According to MACE-MPA-0 (machine-learned potential), OsFeNi6 (C2/m, no. 12) ((001) in-plane biaxial strain of -3%) has a volume per atom of 11 Å³/atom.

At the rev-vdW-DF2 level, FeZnPBr (R3m, no. 160) (remark: not the ground state) shows an enthalpy of formation of -0.1 eV/atom.

According to rev-vdW-DF2, ZrPt2Se6 (P-3m1, no. 164) has an enthalpy of formation of -0.7 eV/atom.

According to HSE06@PBE, Al3P2As (Imm2, no. 44) has a computed electronic band gap of 2.1 eV.

According to r2SCAN meta-GGA, ordered Mg0.375Zn0.625S (Pm, no. 6) ((100) in-plane biaxial strain of +1%) has a hole effective mass mh* harmonically averaged over directions of 0.608 mₑ, a ΔE vs. the undeformed cell of 1.476 meV/atom and an average in-plane normal stress (+ tensile, − compressive) of 1.160 GPa.

At the HSEsol level, SnSi2O6 (C222, no. 21) (at the lattice parameters of TiSi2O6) shows a computed electronic band gap of 5.0 eV.

According to HSE06@PBE, WSSe (R3m) has a computed lowest direct bandgap of 2.371 eV. In experiments on WSSe (alloy, P63/mmc), the optical gap is 1.77 eV (1 layer, micro-photoluminescence peak).

At the DFT (PBE) level, TiN shows a mean density of states in a window of roughly ±0.2 eV centred on EF of 0.424 states/eV per atom, an average vF of 7.038 10⁵ m/s, a polycrystalline shear modulus in the Voigt-Reuss-Hill approximation of 186.8 GPa, a Hill-averaged Young's modulus of 458.0 GPa, a C11 of 579.7 GPa and a C12 of 128.3 GPa. Measurements on it find a shear modulus of 210 GPa (polycrystal, 298 K), a Young's modulus of 450 GPa (298 K), a C11 of 625 GPa (cubic) and a C12 of 165 GPa (cubic).

According to GFN1-xTB (tight binding), a 2D sheet of ZrS2 (in-plane uniaxial ε = +4.8%, ⊥ shortest lattice translation, other dimensions kept constant) (remark: without LO-TO splitting) has a highest-frequency Γ mode without LO–TO splitting of 267 cm-1.

At the PBE0@PBE level, Cs2GeCl6 (Fm-3m, no. 225) ((001) in-plane biaxial strain of -1.5%) shows a computed electronic band gap of 4.2 eV.

According to rev-vdW-DF2, GeSi2N4 (Pm, no. 6) (at 10 GPa) has a computed electronic band gap of 3.9 eV.

At the DFT (PBE) level, FeRu (Pm-3m, no. 221) ((001) in-plane biaxial strain of +2%) shows a mean density of states in a window of roughly ±0.4 eV centred on EF of 0.949 states/eV per atom and a largest single-site spin moment (m_max) of 2.494 μ_B.

According to GFN1-xTB (tight binding), Si8CGe7 (C2, no. 5) ((001) in-plane biaxial strain of +1.5%) has a volume per atom of 21 Å³/atom.

At the DFT (PBE) level, Ni3Si (Pm-3m, no. 221) shows an enthalpy of formation of -0.5 eV/atom. When Ni3Si (Pm-3m) is measured, the formation enthalpy is -35.5 kcal/mol, or -0.385 eV/atom (298 K).

According to DFT (PBEsol), YScInN3 (I4mm, no. 107) ((100) in-plane biaxial strain of -1%) (remark: without LO-TO splitting) has a highest-frequency Γ mode without LO–TO splitting of 593 cm-1.

At the DFT (PBE) level, ScInO3 (R32, no. 155) shows a polycrystalline shear modulus in the Voigt-Reuss-Hill approximation of 66.71 GPa, a Hill-averaged Young's modulus of 176.0 GPa, a C11 of 274.2 GPa, a C12 of 139.2 GPa and a C13 of 106.9 GPa.